First-principles data

Within DFT (r2SCAN), orthorhombic Mn5Rh6Sn [Immm, No. 71] is found to have a V/N of 14.5 Å³ per atom.
Within DFT (r2SCAN), monoclinic La3IrC4 [C2/m, No. 12] is found to have a V/N of 18.0 Å³ per atom.
Within DFT (r2SCAN), tetragonal V2AuGa [P4/mmm, No. 123] is found to have a V/N of 15.0 Å³ per atom.
Within DFT (r2SCAN), Sr2NiPd3Ge4 [P-4m2] is found to have a V/N of 19.3 Å³ per atom.
rhombohedral Co3CuSb12 [R-3, No. 148] was studied in DFT (r2SCAN), where its V/N equals 23.9 Å³ per atom.
monoclinic AmV(PO4)2 [C2/m, No. 12] was studied in r2SCAN+U, where its V/N equals 12.3 Å³ per atom.
Within r2SCAN+rVV10, orthorhombic Ba3GeCl2 [Immm, No. 71] is found to have a V/N of 35.5 Å³ per atom.
monoclinic C10H12Se4 [P21/c, No. 14] was studied in r2SCAN+rVV10, where its V/N equals 11.7 Å³ per atom.
Within DFT (r2SCAN), trigonal Ni3AlSi2 [P-3m1, No. 164] is found to have a V/N of 11.1 Å³ per atom.
Within DFT (r2SCAN), orthorhombic ZrTa2Mo [Immm, No. 71] is found to have a V/N of 18.5 Å³ per atom.
Within DFT (r2SCAN), tetragonal RbPuS4 [P4/nbm, No. 125] is found to have a V/N of 25.2 Å³ per atom.
Within DFT (r2SCAN), orthorhombic Ba6AgGa2 [Immm, No. 71] is found to have a V/N of 43.7 Å³ per atom.
Within DFT (r2SCAN), orthorhombic V2Ni3 [Cmcm, No. 63] is found to have a V/N of 11.5 Å³ per atom.
monoclinic SrPt4Sb6 [C2/c, No. 15] was studied in DFT (r2SCAN), where its V/N equals 24.6 Å³ per atom.
Within DFT (r2SCAN), monoclinic BaCO3 (barium carbonate) [C2/c, No. 15] is found to have a V/N of 15.9 Å³ per atom. As measured, BaCO3 (Pnma) has a volume of 15.23 Å³/atom (298 K, diffraction).
Within r2SCAN+U, orthorhombic Fe11InO16 [Cmcm, No. 63] is found to have a V/N of 11.0 Å³ per atom.
monoclinic CsK2Te6 [C2/m, No. 12] was studied in r2SCAN+rVV10, where its V/N equals 39.9 Å³ per atom.
Within r2SCAN+rVV10, rhombohedral ordered Hg0.75Cd0.25Cl2 [R-3m, No. 166] is found to have a V/N of 25.2 Å³ per atom.
Within r2SCAN+rVV10, K2NaBiCl6 [P21/c] is found to have a V/N of 28.1 Å³ per atom.
Within DFT (r2SCAN), orthorhombic VCoAl [Cmcm, No. 63] is found to have a V/N of 12.1 Å³ per atom.
tetragonal Sr2RhPd3In4 [P-4m2, No. 115] was studied in DFT (r2SCAN), where its V/N equals 23.1 Å³ per atom.
Within DFT (r2SCAN), tetragonal CeInOSe2 [P4/nmm, No. 129] is found to have a V/N of 22.0 Å³ per atom.
Within DFT (r2SCAN), tetragonal ThPaSi2O8 [I-4m2, No. 119] is found to have a V/N of 13.3 Å³ per atom.
Within DFT (r2SCAN), tetragonal RuZn4 [I4/m, No. 87] is found to have a V/N of 13.6 Å³ per atom.
orthorhombic PbZn2(BO3)2 [Pccn, No. 56] was studied in DFT (r2SCAN), where its V/N equals 13.4 Å³ per atom. As measured, it has a volume of 13.37 Å³/atom (290 K, diffraction).
orthorhombic MoPdPt [Imm2, No. 44] was studied in DFT (r2SCAN), where its V/N equals 14.9 Å³ per atom.
Within DFT (r2SCAN), Nb5Se2S2 [C2/m] is found to have a V/N of 18.0 Å³ per atom.
Within DFT (r2SCAN), triclinic GaPOS3 [P1, No. 1] is found to have a V/N of 21.1 Å³ per atom.
Within r2SCAN+rVV10, monoclinic Cs4LaI7 [C2/m, No. 12] is found to have a V/N of 53.4 Å³ per atom.
Within DFT (r2SCAN), three-layer Aurivillius La2Bi2Ti3O12 is found to have a V/N of 12.7 Å³ per atom.
Within r2SCAN+U, monoclinic LiBaTiF6 [C2/c, No. 15] is found to have a V/N of 15.1 Å³ per atom.
Within DFT (r2SCAN), TaMn2FeC [P4/mmm] is found to have a V/N of 11.2 Å³ per atom.